DFT results

Q: What does r2SCAN give for B11 TiCu?
A: The ΔEf is -0.15 eV per atom.
Experiment gives it a formation enthalpy of -22.25 kJ/mol (calorimetry).

Q: What does PET-OMAD-S (machine-learned potential) give for ScInGaN3 [P3m1]?
A: The ΔEf is -0.66 eV per atom.

Task: estimate the PBE+D4 result for CsRb3H4 [Pm-3m].
Answer: ΔEf -0.25 eV per atom

Q: What does PET-MAD-S 1.6 (machine-learned potential) give for TaNbB2 [P-6m2]?
A: The ΔEf is -0.16 eV per atom.